CaGe3 (I4/mmm): calculated and measured properties

### Debye temperature
| source | value | notes |
|---|---|---|
| DFT-r2SCAN | 306 K | calculated |
| experiment | 330 K | calorimetric, low-temperature heat capacity |

### Superconducting temperature
| source | value | notes |
|---|---|---|
| r2SCAN, by McMillan's formula | 7.2 K | calculated |
| isotropic Eliashberg theory in r2SCAN | 7 K | calculated |
| DFT-r2SCAN | 7 K | calculated |
| r2SCAN, by Allen and Dynes formula | 7.6 K | calculated |
| experiment | 6.8 K | on a sample synthesised at high pressure |

### Electron-phonon coupling
| source | value | notes |
|---|---|---|
| linear response in r2SCAN | 0.98 | calculated |
| DFT-r2SCAN | 0.98 | calculated |
| experiment | 0.72 | by McMillan's formula, McMillan formula |

### Band gap
| source | value | notes |
|---|---|---|
| r2SCAN+rVV10 | 0.00 eV | calculated |
| DFT-r2SCAN | 0.00 eV | calculated |
| vdW-DF3-opt1 | 0.00 eV | calculated |
| DFT-PBEsol | 0.00 eV | calculated |
| DFT-HSE06 | 0.00 eV | calculated |
| DFT (LDA) | 0.00 eV | calculated |
| experiment | 0 eV | a metal, no gap |